Simulation summary

Within r2SCAN, Zr6In2C(301) surface (space group #225) is found to have a vacuum work function of 3.67 eV.
Within PBEsol, Ta14Nb4W6GeS3 (space group #99) is found to have a bulk modulus B of 180 GPa.
TaS2I2 (space group #12) was studied in r2SCAN, where its bulk modulus B equals 15 GPa.
rubidium cyanate(110) surface (space group #46) was studied in r2SCAN, where its E_surf equals 0.25 J/m².
KCu2BS3(011) surface (space group #62) was studied in r²SCAN+rVV10, where its E_surf equals 0.34 J/m².
CoPdPt2 (space group #123) was studied in r2SCAN, where its theoretical density equals 16.23 g cm⁻³, its energy relative to the most stable decomposition products equals -7 meV/atom, its cohesive energy per atom equals 5.18 eV per atom and its density of states at the Fermi level equals 0.81 per eV per atom.
Within HSE06, Ca15Eu(O2)16 (space group #38) is found to have a computed Eg of 2.26 eV.
Na2HgF4 (space group #227) was studied in r²SCAN+rVV10, averaged at 300 K, where its average effective mass of holes equals 5.09 mₑ.
Within r2SCAN, Ti2InN (space group #164) is found to have a volume of 14.4 A^3/atom.
Ti4W5Re3Au3 (space group #107) was studied in r2SCAN, where its theoretical density equals 15.77 g cm⁻³, its energy relative to the most stable decomposition products equals 99 meV/atom, its cohesive energy per atom equals 6.34 eV per atom and its density of states at the Fermi level equals 0.71 per eV per atom.
Within r2SCAN, scheelite-type lead molybdate is found to have a volume of 15.0 A^3/atom. In experiments on PbMoO4 (I41/a), the volume is 14.88 Å³/atom (diffraction).
Within r2SCAN, Hf4MoC5 (space group #12) is found to have a theoretical density of 12.07 g cm⁻³, an energy relative to the most stable decomposition products of 60 meV/atom, a cohesive energy per atom of 7.76 eV per atom and a density of states at the Fermi level of 0.27 per eV per atom.
cementite-type triiron boride(011) surface (slab: large) was studied in r2SCAN, where its r²SCAN adsorption energy of O equals -0.88 eV.
Within r2SCAN, ordered In0.25Al0.75N (space group #8) is found to have a volume of 11.6 A^3/atom.
Ni9Au2O13 (space group #8) was studied in r2SCAN (remark: the magnetic order is undecided), where its largest atomic magnetic moment equals 1.58 μB, its magnetization equals 0.04 T, its absolute spin polarisation at the Fermi level equals 7 % and its energy by which FM order is favored over the best competing order equals -47 meV per magnetic atom.
Within revTPSS, Pd5Tl3 (space group Pmma) is found to have a theoretical density of 13.24 g cm⁻³ and a density of states at the Fermi level of 0.35 per eV per atom.
Zn8Ta7O24(NSO3) (space group #6) was studied in r²SCANh, where its volume equals 13.1 A^3/atom.
Within r2SCAN, Rb2HfO3 (space group #63) is found to have an enthalpy of formation of -2.71 eV per atom.
In2GaN3 (space group Pna21) was studied in G0W0 with spin-orbit coupling, where its computed Eg equals 1.27 eV.
Ti15S28 (space group #2) was studied in r²SCAN+rVV10, where its bulk modulus B equals 52 GPa.
TiS2 (space group C2/m) was studied in r²SCAN+rVV10, where its volume equals 23.9 A^3/atom. As measured, TiS2 (P-3m1) has a volume of 19.14 Å³/atom (diffraction).
Within r2SCAN, Co7AlO12(0001) surface (space group #148) (no spin) is found to have an E_surf of 2.15 J/m².
calcium metatantalate (space group #146) was studied in r2SCAN, where its enthalpy of formation equals -3.21 eV per atom.
CuAu-ordered copper gallium sulfide was studied in HSE06, where its computed minimum direct band gap equals 1.79 eV. Experimentally, CuGaS2 (chalcopyrite, I-42d) has a band gap of 2.43 eV (300 K).
SmOBr (space group P4/nmm) was studied in r2SCAN, where its bulk modulus B equals 31 GPa.
CoPt2 (space group #164) was studied in r2SCAN, where its weighted surface energy γ̄ (Wulff shape) equals 1.50 J/m², its fraction of the Wulff shape covered by the predominant {hkl} family equals 41 %, its equilibrium crystal shape (ECS) flatness equals 1.77, its elongation of the equilibrium crystal habit equals 1, its particle sphericity from the Wulff construction equals 0.85 and its formation energy E_f of 5 nm NPs equals 0.074 eV per atom.
Within QSGW with the vertex, KZnAs (space group #194) is found to have a QP energy gap at the vertex-corrected QSGW level of 1.64 eV and a smallest direct gap in vertex-corrected quasiparticle self-consistent GW of 1.64 eV.
AcSCl (space group Pnma) was studied in r²SCAN+rVV10, where its net spin moment equals 0.00 μB per atom.
Na5Mg4Au5Sc2Sn4O20 (space group #2) was studied in r2SCAN, where its net spin moment equals 0.00 μB per atom.
Zr7O13(TeO3) (space group #1) was studied in r2SCAN, where its theoretical density equals 6.08 g cm⁻³ and its cohesive energy per atom equals 7.01 eV per atom.
Within r2SCAN, Ti2Si (space group #180) is found to have a bulk modulus B of 145 GPa.
Within r2SCAN, RbB4CN3 (space group Pmma) is found to have an enthalpy of formation of -1.02 eV per atom.